formula	space group	system	observed	theory	remark	highest zone-center phonon [cm-1]
ordered CuIn0.5Ga0.5S2	I-4, #82	uniaxial [110] strain of +1.5%, laterally clamped	-	PET-OMAD-S (machine-learned potential)	without LO-TO splitting	326
ordered TiTaSe0.75S0.25	I4mm, #107	-	-	r2SCAN+D3(BJ)	without LO-TO splitting	334
Ta2Ti4C3 (tantalum titanium carbide)	P3m1, #156	-	-	PBEsol	without LO-TO splitting	656
cubic cadmium monosulfide	F-43m, #216	biaxial ε_∥ = +1%, (110) plane	CdS (F-43m): highest zone-centre phonon 246 cm⁻¹ (film, 4.1 nm, 100 K, in situ resonant Raman)	PBEsol	without LO-TO splitting	232
intermetallic Ca2AgGa	Fm-3m, #225	-	-	PBEsol	without LO-TO splitting	196
Sc4PSb3	Cmmm	-	-	PBEsol	without LO-TO splitting	271
SnGe3S2Se2	R3m	-1.5% biaxial strain in the (0001) plane	-	r²SCAN	doubtful: it relaxed to a cell whose proportions differ from the given one's by over 8%; without LO-TO splitting	287
ordered Cs0.25Rb0.25Li0.5I	Imm2, #44	-	-	r²SCAN	without LO-TO splitting	321